{"formula": "W6CoPtNi4", "sg": "Amm2", "case": "-4.5% biaxial strain in the (100) plane", "xc": "DFT-PBEsol", "theoretical band gap E_g [eV]": 0.0}
{"formula": "YInN2", "sg": "C2/m", "xc": "hybrid DFT (HSE06)", "theoretical band gap E_g [eV]": 2.2}
{"formula": "CdMgCa2Sr2P4", "sg": "#8", "case": "under uniaxial strain of +2% in the [100] direction", "xc": "GW (G0W0 from HSE06)", "theoretical band gap E_g [eV]": 2.2}
{"formula": "In2RuYb", "sg": "#63", "xc": "HSEsol", "theoretical band gap E_g [eV]": 0.0}
{"formula": "ZrTi3Se12", "sg": "Cm", "case": "-0.5% uniaxial strain along [100]", "xc": "r2SCAN+D3(BJ)", "theoretical band gap E_g [eV]": 0.3}
{"formula": "NiVAs", "sg": "#62", "case": "under uniaxial strain of +3% in the [100] direction", "xc": "DFT-PBEsol", "theoretical band gap E_g [eV]": 0.0}
{"formula": "half-Heusler BiNiEr", "sg": "#216", "xc": "LDA+U", "remark": "doubtful: so small a gap may close between the k-points", "theoretical band gap E_g [eV]": 0.0}
{"formula": "GeSi2C3", "sg": "P3m1", "xc": "rev-vdW-DF2", "theoretical band gap E_g [eV]": 0.0}
{"formula": "87R-SiC", "sg": "R3m", "xc": "DFT (LDA)", "theoretical band gap E_g [eV]": 1.9, "experiment": "SiC (6H): band gap 3.0 eV (indirect, approximate)"}
{"formula": "Zn2GeSiN4", "sg": "#82", "xc": "hybrid DFT (HSE06)", "theoretical band gap E_g [eV]": 4.0}
{"formula": "IrCoMoGe", "sg": "#216", "xc": "rSCAN", "theoretical band gap E_g [eV]": 0.0}
{"formula": "TaMo2S6", "sg": "#12", "xc": "DFT (LDA)", "theoretical band gap E_g [eV]": 0.0}
{"formula": "HfTaSnTe6", "sg": "P3m1", "case": "-1.5% uniaxial strain along [1-100]", "xc": "rev-vdW-DF2", "theoretical band gap E_g [eV]": 0.0}
{"formula": "Ga3BAs4", "sg": "#8", "xc": "hybrid DFT (HSE06)", "theoretical band gap E_g [eV]": 1.1}
{"formula": "Ni7CoSi2Ge2", "sg": "#6", "case": "under biaxial strain of -2% in the (010) plane", "xc": "DFT (r2SCAN)", "theoretical band gap E_g [eV]": 0.0}
{"formula": "GaY3O6", "sg": "#36", "xc": "DD-RSH-CAM", "theoretical band gap E_g [eV]": 6.7, "experiment": "band gap 5.49 eV (powder, UV-visible absorption)"}
{"formula": "LaCmBr3Cl3", "sg": "#174", "case": "under uniaxial strain of -1.5% in the [11-20] direction", "xc": "hybrid DFT (HSE06)", "theoretical band gap E_g [eV]": 5.0}
{"formula": "W2TiS8", "sg": "#164", "xc": "HSE06+D3(BJ)", "theoretical band gap E_g [eV]": 0.8}
{"formula": "rock salt magnesium selenide", "sg": "#225", "case": "pressure: 2 GPa", "xc": "hybrid DFT (HSE06)", "theoretical band gap E_g [eV]": 2.7, "experiment": "MgSe (zincblende, F-43m) at ambient pressure: band gap 4.0 eV"}
{"formula": "RuLaC2", "sg": "#76", "xc": "MS1", "theoretical band gap E_g [eV]": 0.0}
{"formula": "AgLa3O6", "sg": "#10", "case": "in the La3CuO6 lattice", "xc": "vdW-DF2", "theoretical band gap E_g [eV]": 0.8}
{"formula": "IrMn2O4", "sg": "#10", "xc": "DFT-PBEsol", "theoretical band gap E_g [eV]": 0.2}
{"formula": "Ga2PdHf6", "sg": "#189", "xc": "MS2", "theoretical band gap E_g [eV]": 0.0}
{"formula": "IGZO (InGaZnO4)", "sg": "#160", "case": "under biaxial strain of +1.5% in the (10-10) plane", "xc": "DD-RSH-CAM", "theoretical band gap E_g [eV]": 4.1, "experiment": "unstrained InGaZnO4 (R-3m): band gap 3.5 eV (single crystal)"}